{"compound": "Nb2AsP", "space_group": "Cm", "system": "(010) surface, 5.1 Å film", "method": "DFT (PBE)", "work function φ [eV]": 4.44}
{"compound": "WVZrC2(11-20)", "space_group": "R3m", "system": "t_film = 9.3 Å", "method": "r2SCAN meta-GGA", "work function φ [eV]": 3.47}
{"compound": "WC-type molybdenum phosphide(11-20)", "system": "t_film = 8.0 Å", "method": "WC", "work function φ [eV]": 4.59}
{"compound": "fcc platinum(110)", "system": "t_film = 4.2 Å", "method": "DFT (PBEsol)", "work function φ [eV]": 5.45, "expt.": "work function = 5.4 eV ((110) face)"}
{"compound": "Sn2CuAg3(010)", "space_group": "Immm", "system": "t_film = 6.3 Å", "method": "DFT (PBEsol)", "work function φ [eV]": 4.35}
{"compound": "Mo2ZrS6", "space_group": "Cm", "system": "freestanding sheet, 1-layer-thick film", "method": "PBE+D3(BJ)", "work function φ [eV]": 5.94}
{"compound": "ZrAs2 (zirconium diarsenide)", "space_group": "Pnma", "system": "(001) slab, t_film = 13.7 Å", "method": "DFT (PBE)", "work function φ [eV]": 4.23}
{"compound": "C49 zirconium disilicide(110)", "system": "t_film = 3.6 Å", "method": "DFT (PBEsol)", "work function φ [eV]": 3.15, "expt.": "ZrSi2 (Cmcm): work function = 3.8 eV (298 K)"}